First-principles data

* monoclinic Nb1 P2 [#12]: PBEsol volume 15.6 Å³ per atom
* SrCaPdNiAs4 [P1]: PBEsol volume 20.0 Å³ per atom
* orthorhombic Al1 F4 Na1 [#63]: r2SCAN volume 11.7 Å³ per atom [measured: volume 11.84 Å³/atom (diffraction)]
* CrCo4 [I4/m]: r2SCAN (remark: doubtful) volume 11.2 Å³ per atom
* monoclinic Ni3 Pd1 Si2 Y4 [#8]: PBEsol volume 17.9 Å³ per atom
* tetragonal Al1 Au1 Ti1 [#107]: PBEsol volume 15.9 Å³ per atom
* orthorhombic O4 Si1 Sr2 [#70]: mBEEF volume 15.4 Å³ per atom
* SrPdAl3 [I4mm]: r2SCAN+rVV10 volume 20.7 Å³ per atom
* PuRh3 [R-3m]: PBEsol+D3(BJ) (remark: doubtful: a missing or small moment may come from starting with too little spin, or none) volume 14.7 Å³ per atom [measured: PuRh3 (Pm-3m): volume 16.51 Å³/atom (diffraction)]
* monoclinic Al5 Co2 Ir1 Ni2 [#12]: HSE06 volume 11.9 Å³ per atom
* orthorhombic Cu2 Sn1 Te3 [#44]: r2SCAN volume 28.7 Å³ per atom
* Ti5NiGa4 [P4/mmm]: MACE-MPA-0 (machine-learned potential) volume 15.2 Å³ per atom